{"compound": "ZnTa₂O₆", "space_group": "No. 5", "system": "(001)-plane biaxial strain: -1.2%", "experimental value": "unstrained ZnTa2O6 (Pbcn): volume = 11.32 Å³/atom (diffraction)", "method": "GGA-PBEsol", "mean atomic volume [Å3/atom]": 12.2}